DFT results

compound	space group	case	measured	functional	remark	V/N [Å3/atom]
CaLa2YRu	P4/mmm	-	-	TM	-	34.2
TiTaAl2	Pmmm	-	-	PBEsol	-	16.0
HfNbCu	P4/nmm	-	-	r2SCAN	-	17.1
germanium disulfide	Fdd2	under uniaxial strain of +1.6% in the [010] direction	unstrained GeS2 (Fdd2): volume = 24.82 Å³/atom (diffraction)	HSE06	-	29.3
In3Al3P5Sb	P3m1	-	-	PBEsol	-	24.1
Cd4Se3O	Cm	-	-	r2SCAN	-	25.1
TiCu2Al	Fm-3m	+1.5% uniaxial strain along [110]	unstrained TiCu2Al (Fm-3m): volume = 13.66 Å³/atom (diffraction)	PET-OMat-S (machine-learned potential)	-	13.7
diniobium carbide	P-3m1	under uniaxial strain of -2.4% in the [0001] direction	-	HSE06	-	13.7
TlSe-type thallium indium ditelluride	-	-	volume = 32.38 Å³/atom (diffraction)	PET-OMAD-S (machine-learned potential)	-	31.5
TiAg3	I4/mmm	-	-	SevenNet-l3i5 (machine-learned potential)	doubtful: it relaxed to a cell whose proportions differ from the given one's by over 8%	17.5
Cu2Sb-type MnGeAl	P4/nmm	-	volume = 15.15 Å³/atom (diffraction)	HSE12	-	14.5
BAl2As2Sb	Pm	-	-	MACE-MPA-0 (machine-learned potential)	-	21.7
ordered In0.5Al0.5P0.25Sb0.75	R3m	-	-	PET-OMat-S (machine-learned potential)	-	30.6
SrSn2As2	C2/m	-	SrSn2As2 (R3m): volume = 27.27 Å³/atom (diffraction)	optB88-vdW	-	29.8
Rb4RuO4	C2/m	-	-	PBEsol	-	20.8
ordered MgS0.25Te0.5Se0.25	Pm	-	-	HSE06	-	28.8
In2Al5As6Sb	R3m	-1.5% equibiaxial strain in (0001)	-	r2SCAN+D3(BJ)	-	24.3
Zr4BN3	Pm-3m	-	-	r2SCAN	-	12.6
ordered In0.8Ga0.2P0.8Sb0.2	Imm2	under 4.5 GPa pressure	-	GFN1-xTB (tight binding)	-	25.3
ordered In0.2Ga0.8Bi	I-4m2	-	-	r2SCAN+SOC	-	33.8
BaHBrCl	Pm	+0.5% biaxial strain in the (001) plane	-	r2SCAN	-	27.3
AgNiIn3	P3m1	-	-	PBEsol	-	19.5
Sr2Ag2Se3	C2/m	-	-	SevenNet-0 (machine-learned potential)	-	26.3
K2TeS2	Cmc21	-	-	HISS	-	29.9